Computed values

Crystal & Space group & System & measured & Method & Remark & Result \\
\hline
ordered Cd$_{0.5}$Hg$_{0.5}$Te & P3m1, #156 & - & - & r2SCAN & - & minimum optical phonon frequency ω$_{min}$ at the Γ point (imaginary modes negative) 22.12 cm-1; mean phonon thermal conductivity κ$_{ph}$ at a temperature of 300 K 1.382 W/mK; κ$_L$ (⊥ c, 300 K) 1.396 W/mK; c-axis component of the lattice thermal conductivity tensor at room temperature 1.353 W/mK; isotopically pure lattice thermal conductivity κ$_{pure}$ at room temperature, averaged over x, y and z 1.388 W/mK \\
ZrTa$_2$Mo intermetallic & P4/mmm, #123 & - & - & EAM (force field) & doubtful: it relaxed to a cell whose proportions differ from the given one's by over 8% & elastic constant C$_{44}$ 83.68 GPa; Poisson's ratio (Voigt–Reuss–Hill average) 0.342; polycrystalline P-wave velocity 4.561 km/s; isotropic aggregate V$_S$ 2.237 km/s; Debye temperature (elastic) 284.4 K \\
ScCoZn & Imma & - & - & HSE06 & - & Debye temperature (elastic) 378.8 K \\
K3RbCdAs2 & R3m & - & - & r2SCAN & - & E$_f$ -0.5 eV/atom \\
DyVO4 & I41/amd & - & - & PBEsol+U & - & net magnetization 0.8 μB/atom \\
BaAl2PbO6 & R-3 & - & - & HISS & - & calculated lowest direct band-gap energy E$_{dir}$ 5.499 eV; hole effective mass (harmonic mean over directions) 1.495 m0; isotropic shear modulus μ (Hill approximation) 54.00 GPa; Hill-averaged Young's modulus 140.2 GPa; elastic constant C$_{11}$ 268.1 GPa; elastic constant C$_{12}$ 93.12 GPa \\
Cd2Ge2AsP3 & C2 & +1% uniaxial strain along [100] & - & PBEsol & - & minimum optical phonon frequency ω$_{min}$ at the Γ point (imaginary modes negative) 54.64 cm-1 \\
GaSF & R3m, #160 & - & - & HSE06+BSE & - & ground-state direct-exciton binding energy 0.434 eV; E$_{opt}$ (first bright exciton) 4.191 eV; real part of the complex refractive index at 589 nm with excitonic effects 2.221 \\
Ta$_2$Mn$_3$Be intermetallic & R$\bar{3}$m, #166 & - & - & PBEsol & - & cell volume per atom 12 Å3/atom \\
Ba2AgAs & Fm-3m & - & - & HSE06 & - & calculated band-gap energy 0.5 eV \\
MgCd$_2$Se$_2$Te & Cm, #8 & - & - & PET-OMAD-S (machine-learned potential) & - & cell volume per atom 29 Å3/atom \\
Sc$_2$Pb intermetallic & P6$_3$/mmc, #194 & - & - & vdW-DF & - & cell volume per atom 25 Å3/atom \\
PdNi2InSb & P3m1 & at 10 GPa & - & PBEsol+DMFT & - & largest long-lived d-shell local moment in the paramagnetic state 0.071 Bohr magnetons; largest unscreened (instantaneous) d-shell local moment 0.967 Bohr magnetons; quasiparticle mass renormalization 1.215 \\
PtCuAgZn & P4mm & - & - & rSCAN & - & electronic DOS in a window of about ±0.2 eV centered on the Fermi energy 0.265 states/eV per atom; average Fermi velocity 9.462 10⁵ m/s \\
chalcopyrite AgAlSe2 & I-42d & -1% uniaxial strain along [001] & unstrained AgAlSe2 (chalcopyrite, I-42d): refractive index = 2.47 & HLE16 & - & orientationally averaged electronic relative permittivity ε$_r$,∞ 4.886; polarization-averaged long-wavelength refractive index 2.210 \\
MgTi$_2$Mo intermetallic & P4/mmm, #123 & - & - & WC & - & electronic DOS in a window of about ±0.2 eV centered on the Fermi energy 1.056 states/eV per atom; average Fermi velocity 2.587 10⁵ m/s \\
Sc2CdO4 & R3m & - & - & MACE-MPA-0 (machine-learned potential) & - & minimum optical phonon frequency ω$_{min}$ at the Γ point (imaginary modes negative) 64.65 cm-1 \\
Ag$_2$HgCl$_2$Br$_2$ & C2, #5 & under +2.25% shear between [001] and [010] & - & GFN1-xTB (tight binding) & - & total energy per atom referenced to zero strain 0.210 meV/atom; σ$_{shear}$ 0.089 GPa \\
Sc3AlN4 & C2/m & +0.75% biaxial strain in the (001) plane & - & HSE06 & - & calculated lowest direct band-gap energy E$_{dir}$ 2.338 eV \\
Ca4Pt2FeNiN2 & I4/mmm & - & - & LDA & - & net magnetization 0.1 μB/atom \\
kesterite Ag$_2$ZnSnS$_4$ & - & 8 GPa & - & PBEsol & - & cell volume per atom 20 Å3/atom \\
Ti$_3$Pd intermetallic & I4/mmm, #139 & - & - & HSE06 & - & electronic DOS in a window of about ±0.2 eV centered on the Fermi energy 1.077 states/eV per atom; average Fermi velocity 2.574 10⁵ m/s \\
β-Si$_3$N$_4$ & - & -2.25% strain along the [11$\bar{2}$0] axis, no transverse cell relaxation & unstrained Si3N4 (P63/m): static permittivity = 7.9 (ceramic, hot-pressed, at 10 GHz) & r2SCAN & - & total (electronic + ionic) dielectric constant 8 \\
Po3Se4S2 & P1 & - & - & r²SCAN+D3(BJ) & doubtful & electron band mass 0.24 m0 \\
Ba$_2$CoAl intermetallic & R3m, #160 & - & - & PBEsol & - & E$_f$ 0.0 eV/atom \\
B19 MoRh & - & +1.2% uniaxial deformation along [010] & - & PET-OMAD-S (machine-learned potential) & - & minimum optical phonon frequency ω$_{min}$ at the Γ point (imaginary modes negative) 91.86 cm-1 \\
CaF2 & Fm-3m & +2% biaxial strain in the (110) plane & unstrained CaF2 (Fm-3m): volume = 13.59 Å³/atom (diffraction) & LDA & - & cell volume per atom 13 Å3/atom \\
Ru$_2$NiCu intermetallic & R$\bar{3}$m, #166 & - & - & r2SCAN & - & E$_f$ 0.2 eV/atom \\
TiNbZn$_2$ intermetallic & P4/mmm, #123 & -2% uniaxial deformation along [100] & - & HSE06 & without LO-TO splitting & highest Γ-point phonon frequency 297 cm-1 \\
ScAg5Si & P4/mmm & - & - & PBEsol & - & electrical resistivity at 300 K 18 μΩ cm \\
Ag$_3$AsSe$_4$ & P$\bar{4}$3m, #215 & - & - & PBEsol & - & B$_0$ 58 GPa \\
Sr$_4$LaZn intermetallic & P4/mmm, #123 & - & - & HSE06 & - & electronic DOS in a window of about ±0.4 eV centered on the Fermi energy 1.162 states/eV per atom \\